{"compound": "In4PAs3", "space_group": "Pmn21", "system": "(110) surface, 8.3 Å film", "method": "r2SCAN+SOC", "ionization potential [eV]": 5.1}
{"compound": "Hf3Ti4N7", "space_group": "I4mm", "system": "C-for-N substitution (site 1 of 7), 7.14% C", "method": "r2SCAN", "density of states within about 0.4 eV of the Fermi level [states/eV per atom]": 0.367}
{"compound": "GeSc2Te4", "space_group": "I-4m2", "system": "(100) surface, 8.7 Å film", "method": "PBEsol", "surface energy [J/m²]": 0.4}
{"compound": "Sc25Cd2N27", "space_group": "Immm", "system": "close pair", "method": "BEEF-vdW", "remark": "doubtful: it includes the strain energy of another functional's geometry", "interaction energy of the pair (negative for attraction) [eV]": 0.070}
{"compound": "SnGeO3", "space_group": "R-3", "system": "nanosheet, 1 layer", "method": "rVV10", "ionization potential [eV]": 5.7}
{"compound": "Pb7S3Se4", "space_group": "C2/m", "system": "neutral missing Pb atom (next to 2 S and 4 Se), 28-atom cell, from the pure elements", "method": "PBEsol", "remark": "doubtful: it relaxed to a cell whose proportions differ from the given one's by over 8%", "formation energy [eV]": 2.2}
{"compound": "Ni2CuAl4", "space_group": "R3m", "system": "(11-20) surface, 4.1 Å film", "method": "r2SCAN+rVV10", "work function [eV]": 4.4}
{"compound": "Ru5Ni2Pt", "space_group": "Cm", "method": "MACE-MPA-0 (machine-learned potential)", "formation energy [eV per atom]": 0.1}
{"compound": "Sr3SiO5", "space_group": "P4/ncc", "system": "Ag substituting for Sr (6-fold site), 1 in 12", "method": "r2SCAN", "substitution energy [eV]": 6.5}
{"compound": "Tl2MnBr2Cl4", "space_group": "I4/mmm", "method": "vdW-DF-cx", "remark": "doubtful: it includes the strain energy of another functional's geometry", "energy of mixing from Tl2MnBr6 and Tl2MnCl6 in the Fm-3m structure [meV/atom]": 1.767}
{"compound": "Zr3MoRu2Si3", "space_group": "Cm", "system": "neutral antisite Si on the Ru sublattice, 27-atom cell, from the pure elements", "method": "HSE06", "remark": "doubtful: it includes the strain energy of another functional's geometry", "formation energy [eV]": 1.8}
{"compound": "ZrHgS2", "space_group": "R-3m", "system": "(11-20) surface, 3.6 Å film", "method": "SG4", "electron affinity [eV]": 4.6}
{"compound": "Rb2NaScBr6", "space_group": "I4/m", "system": "I-for-Br substitution (2-fold site), 1 in 30", "method": "r2SCAN", "lattice constant a [Å]": 7.643, "lattice constant c [Å]": 11.35, "mean distance from the doped site to its 2 nearest neighbours [Å]": 2.959, "change in volume per atom [%]": 0.842}
{"compound": "ThPt2B2C", "space_group": "I4/mmm", "system": "(100) surface, 7.6 Å film", "method": "r2SCAN", "surface energy [J/m²]": 2.2}
{"compound": "Ir2MgAl", "space_group": "P4/mmm", "method": "PBEsol", "bulk modulus [GPa]": 206}
{"compound": "Cs2PtF6", "space_group": "P-3m1", "method": "PET-MAD-S 1.6 (machine-learned potential)", "volume [Å³ per atom]": 19}
{"compound": "La5In2As", "space_group": "I4/mcm", "system": "Ge-for-As substitution, 1 in 4", "method": "HSE06", "density of states within about 0.4 eV of the Fermi level [states/eV per atom]": 0.723}
{"compound": "InGaPSb", "space_group": "P3m1", "system": "Ge-for-Ga substitution, 25% Ge", "method": "HSE06", "calculated widest gap near the Fermi level [eV]": 0.409, "calculated gap between filled and empty levels [eV]": 0.000}
{"compound": "SrCuInS3", "space_group": "Cmcm", "system": "I-for-S substitution (5-fold site), 1 in 18", "method": "HSE06", "remark": "doubtful: it includes the strain energy of another functional's geometry", "substitution energy [eV]": 1.2}
{"compound": "ZnVO3", "space_group": "Cmcm", "method": "r2SCAN", "volume [Å³ per atom]": 14}
{"compound": "Nb5Mo4", "space_group": "I4/mmm", "system": "(110) surface, 20.4 Å film", "method": "HSE06", "density of states within about 0.2 eV of the Fermi level [states/eV per atom]": 0.668}
{"compound": "MgZrN2", "space_group": "I41/amd", "system": "(101) surface, 4.0 Å film", "method": "HISS", "ionization potential [eV]": 5.2}
{"compound": "Pd3Pt2NiGe3", "space_group": "Pm", "system": "Ir-for-Pt substitution (4-fold site), 1 in 8", "method": "r2SCAN+SOC", "remark": "doubtful: it includes the strain energy of another functional's geometry", "substitution energy [eV]": 0.6}
{"compound": "LiAlSe2", "space_group": "Pna21", "system": "(010) surface, 4.1 Å film", "method": "PBEsol", "calculated band gap [eV]": 2.8, "observed": "bulk LiAlSe2 (Pna21): band gap 3.6 eV (powder, optical band gap)"}